Calculated properties

| compound | symmetry | system | expt. | method | remark | result |
|---|---|---|---|---|---|---|
| trigonal AlGaInP3 | No. 156 | - | - | DFT-PBEsol | - | reciprocal of the direction-averaged inverse hole effective mass 0.236 m₀; modulus of rigidity (Hill average) 42.06 GPa; E_Hill 107.0 GPa; C11 140.1 GPa; C12 48.88 GPa |
| monoclinic B6N5P | No. 8 | - | - | MACE-MPA-0 (machine-learned potential) | - | softest optical mode frequency at q = 0 (negative if unstable) 290.5 1/cm |
| trigonal SiGe7 | No. 156 | - | - | DFT-r2SCAN | doubtful: it includes the strain energy of another functional's geometry | ΔH_f 0.0 eV/atom |
| Ti3TaNb4Ru8 | P4mm | +0.5% biaxial strain in the (100) plane | - | PET-OMat-S (machine-learned potential) | - | strain-induced change in total energy 0.793 meV per atom; average in-plane stress (tensile positive) 1.683 GPa |
| tetragonal SnCdO2 | No. 99 | P = 2 GPa | - | PBEsol+D3 | - | atomic volume 15 Å3/atom |
| CdI2-type platinum(IV) selenide | - | (0001) in-plane biaxial strain of -1.5% | unstrained PtSe2 (P-3m1): density = 9.53 g/cm³; unstrained PtSe2 (hexagonal, P-3m1): a = 3.75, c = 5.06 Å | PBE+D3(BJ) | - | a-axis length 3.715 Å; unit-cell parameter c 4.926 Å; density 9.955 g/cm^3; mean nearest-neighbor separation 2.514 Å; smallest first-neighbour distance of platinum 2.514 Å; longest Pt–X distance (X = first-shell neighbor) 2.514 Å |
| monoclinic Zn3CdO4 | No. 8 | - | - | SevenNet-l3i5 (machine-learned potential) | - | bulk modulus B_0 119 GPa |
| monoclinic NiCo3Ge2 | No. 6 | +1.5% shear, axes [100] and [010] | - | DFT-PBEsol | - | net magnetic moment μ 0.3 μB/atom |
| trigonal SnHfS2Se2 | No. 156 | - | - | optB88-vdW | - | atomic volume 25 Å3/atom |
| In2GaYN4 | Pm | +2% uniaxial strain along [001] | - | DFT-r2SCAN | - | average electron effective mass 0.13 m₀ |
| tetragonal TaSiAs | No. 129 | - | volume = 16.03 Å³/atom (diffraction) | PET-OMAD-S (machine-learned potential) | - | atomic volume 16 Å3/atom |
| tetragonal CuKO | No. 123 | - | - | DFT-PBE | - | average electron effective mass 0.54 m₀ |
| cubic titanium orthosilicate | No. 216 | - | - | DFT-PBE | - | a-axis length 7.946 Å; density 1.853 g/cm^3; mean nearest-neighbor separation 1.662 Å; smallest first-neighbour distance of silicon 1.632 Å; longest Si–X distance (X = first-shell neighbor) 1.632 Å |
| orthorhombic GaInPSb | No. 25 | - | - | PET-OMAD-S (machine-learned potential) | - | modulus of rigidity (Hill average) 25.43 GPa; E_Hill 66.20 GPa; Voigt-Reuss-Hill Poisson ratio ν_VRH 0.302; calculated Vickers hardness (empirical relation) 3.840 GPa; polycrystalline longitudinal elastic wave velocity v_l 4.140 km/s; polycrystalline transverse sound velocity 2.206 km/s |
| monoclinic InBAl2As4 | No. 6 | -2.4% [100] uniaxial strain, lateral dimensions fixed | - | rev-vdW-DF2 | - | reciprocal of the direction-averaged inverse hole effective mass 0.185 m₀ |
| monoclinic W3TiO8 | No. 10 | - | - | revTPSS | - | calculated bandgap 0.0 eV |
| monoclinic SiGe2N4 | No. 11 | P = 8 GPa | - | DFT-PBEsol | - | longest N–X distance (X = first-shell neighbor) 1.835 Å; relative volume variation -3.574 % |
| orthorhombic GeSi2 | No. 44 | - | - | PW91 | - | softest optical mode frequency at q = 0 (negative if unstable) 101.9 1/cm |
| rutile (titanium(IV) oxide) | - | -3% biaxial strain parallel to (001), zero out-of-plane strain | unstrained TiO2 (rutile, P42/mnm): smallest direct gap = 3.2 eV | DFT-PBEsol | - | calculated min. direct gap 1.891 eV |
| trigonal BiSb5Te6 | No. 156 | (0001) in-plane biaxial strain of +1.6% | - | PBE+D3(BJ) | - | ε_zz (z normal to the (0001) plane) -1.710 % |
| cubic Al4Sb3P | No. 215 | (001) in-plane biaxial strain of -1% | - | DFT-PBEsol | - | atomic volume 27 Å3/atom |
| antiperovskite SnCa3O | - | uniaxial [001] strain of +1.5% | unstrained SnCa3O (Pm-3m): volume = 22.59 Å³/atom (diffraction) | DFT-PBE | - | atomic volume 23 Å3/atom |
| orthorhombic hafnium(IV) oxide | No. 62 | at the lattice parameters of TiO2 | unstrained HfO2 (phase not stated): electronic permittivity = 4 (refractive index squared), refractive index = 1.95 (infrared) | DFT-PBE | - | softest optical mode frequency at q = 0 (negative if unstable) 47.78 1/cm; ⟨ε_∞⟩ 3.344; isotropically averaged refractive index n(λ → ∞) 1.829 |
| tetragonal manganese(IV) oxide | No. 102 | P = 8 GPa | - | r2SCAN+rVV10 | - | net magnetic moment μ 0.0 μB/atom |